Simulation summary

Formula & Symmetry & Functional & Result & measured \\
\hline
Sr4Fe4O11 & I4/mmm & DFT-r2SCAN & maximum local moment m$_{max}$ 3.68 μ_B; saturation magnetisation μ_0M_s 0.00 T; energy of the lowest non-ferromagnetic order relative to the ferromagnetic state -168 meV per magnetic atom & Sr4Fe4O11 (orthorhombic oxygen-vacancy-ordered perovskite, Cmmm): ordered moment = 3.55 μB (powder, for Fe, neutron diffraction) \\
CsCuBr$_3$ (cesium copper tribromide) & I4/mcm & HSEsol & ρ$_{calc}$ 4.85 g/cm3 & - \\
delafossite CuFeO2 & R-3m & r2SCAN+U+rVV10 & cell volume per atom 11.3 Å^3/atom & volume = 11.41 Å³/atom (diffraction) \\
Bi1 Br3 Cl3 K3 & Pc & r2SCAN+rVV10 & cell volume per atom 33.0 Å^3/atom & - \\